Calculated properties

Q: What does PBE+D3 give for K2Si2O5 [Cc]?
A: The heat of formation is -2.58 eV/atom.
In the lab, it shows a formation enthalpy of -2508.7 kJ/mol (monoclinic, 298 K).

Q: What does AM05 give for cubic perovskite potassium cobalt trifluoride?
A: The cell parameter a is 4.045 Å.
When KCoF3 (Pm-3m) is measured, a = 4.069 Å (perovskite).

Q: What does LAK give for rutile-type manganese difluoride (structure optimized with r2SCAN+U)?
A: The computed E<sub>g</sub> is 2.92 eV.
When MnF2 (P42/mnm) is measured, the band gap is 9.0 eV (rutile).

Q: What does DD-RSH-CAM with spin-orbit coupling give for β-gallium(III) oxide [C2/m, No. 12] (at the r2SCAN geometry)?
A: The computed lowest direct bandgap is 5.67 eV.
Experiment gives it a smallest direct gap of 4.9 eV (β, ARPES).

Q: What does PBE give for B2 HoRh?
A: The cell parameter a is 3.410 Å.
When it is measured, a = 3.388 Å (diffraction).

Task: estimate the PBE0 result for L12 FePd<sub>3</sub>.
Answer: heat of formation -0.33 eV/atom
Experiment gives FePd3 (Pm-3m) a formation enthalpy of -63.99 kJ/mol (high-temperature direct synthesis calorimetry).

Task: estimate the LAK result for chalcostibite CuSbS2 [Pnma].
Answer: heat of formation -0.34 eV/atom
When it is measured, the formation enthalpy is -126.9 kJ/mol, or -0.3288 eV/atom (powder, 298 K, EMF with a Cu+ solid electrolyte).

Q: What does BLYP give for D022 vanadium trialuminide [I4/mmm, No. 139]?
A: The spin contribution to the V magnetic moment is 0.00 Bohr magnetons.

Task: estimate the r²SCAN-L result for covellite copper monosulfide.
Answer: magnetic moment 0.00 μB per atom

Task: estimate the r²SCAN with spin-orbit coupling, by independent particles and with the shift to HSE06's gap, where absorption reaches 1 per μm result for rock-salt sodium iodide (using the r2SCAN-rVV10 relaxed structure).
Answer: computed optical gap E<sub>opt</sub> 4.48 eV
Experiment gives NaI (Fm-3m) a band gap of 5.9 eV (at an uncertain temperature).

Task: estimate the revPBE+D3 result for calciotantite (CaTa<sub>4</sub>O<sub>11</sub>).
Answer: static dielectric constant 43.9
Experiment gives it a static permittivity of 52.3 (along c, LCR meter).

Q: What does LDA give for BiSbTeSe<sub>2</sub> [R3m, No. 160]?
A: The static dielectric constant is 90.1.
Experiment gives BiSbTeSe2 (alloy, R-3m) a static permittivity of 200 (in the basal plane, Drude-Lorentz fit of far-infrared reflectivity).

Q: What does r²SCAN0 give for monoclinic CuMnO<sub>2</sub> (structure optimized with r2SCAN+U)?
A: The computed lowest direct bandgap is 3.16 eV.

Task: estimate the SCAN result for rock-salt strontium selenide.
Answer: cell parameter a 6.242 Å
When it is measured, a = 6.24 Å (NaCl type).

Task: estimate the PBEsol result for kesterite copper zinc tin sulfide.
Answer: cell volume per atom 19.4 Å³/atom
Experiment gives it a volume of 20.02 Å³/atom (293 K, diffraction).

Q: What does r²SCAN-L give for CdI2-type VCl2 [P-3m1]?
A: The cell volume per atom is 22.0 Å³/atom.